Calculated properties

TiNiSi2 (space group P4/nmm) by hybrid DFT (HSE06) (remark: doubtful: it includes the strain energy of another functional's geometry) -> energy of formation -0.60 eV per atom
Sc4SnBiN2 (space group P-6m2) by DFT (PBEsol) -> energy of formation -1.35 eV per atom
Ca2MnV2O8 (space group C2/m) by rMS-RPBEl (remark: doubtful: it includes the strain energy of another functional's geometry) -> energy of formation -2.42 eV per atom
Zr2Ru3NiSiGe2 (space group Pm) by PET-OMat-S (machine-learned potential) -> energy of formation -0.57 eV per atom
ScFe2CP (space group Cmcm, orthorhombic) by DFT (PBEsol) -> energy of formation -0.81 eV per atom
Ni2CuIn2 (space group P3m1, trigonal) by DFT (PBEsol) -> energy of formation -0.06 eV per atom
Ru4Ir5Co3 (space group P3m1, trigonal) by MS-PBEl (remark: doubtful: it includes the strain energy of another functional's geometry) -> energy of formation 0.08 eV per atom
PdPtCuAl (space group Fmmm) by optB88-vdW -> energy of formation -0.66 eV per atom
tin sesquiselenide (Sn2Se3) (space group Pnma, orthorhombic) by SevenNet-l3i5 (machine-learned potential) -> energy of formation -0.38 eV per atom
Hf2ZrTiIr8Zn4 (space group Imm2) by MACE-MPA-0 (machine-learned potential) -> energy of formation -0.64 eV per atom
SrMg2P2O8 (space group P-3, trigonal) by SevenNet-0 (machine-learned potential) -> energy of formation -2.76 eV per atom
SrReO3 (space group C2/m, monoclinic) by MACE-MPA-0 (machine-learned potential) -> energy of formation -2.30 eV per atom
Ag7Cu3 (space group P4/mmm, tetragonal) by BEEF-vdW (remark: doubtful: it includes the strain energy of another functional's geometry) -> energy of formation 0.06 eV per atom
ruthenium diselenide (RuSe2) (space group C2/m, monoclinic) by r2SCAN+rVV10 (remark: doubtful: it includes the strain energy of another functional's geometry) -> energy of formation -0.40 eV per atom [measured: RuSe2 (Pa-3): formation enthalpy = -162.1 kJ/mol (298.15 K, static decomposition pressures)]
Ga5AlN2As4 (space group Cm, monoclinic) by PET-OMat-S (machine-learned potential) -> energy of formation -0.22 eV per atom
Rb2NiBr4Cl2 (space group I4/mmm, tetragonal) by DFT (r2SCAN) -> energy of formation -1.30 eV per atom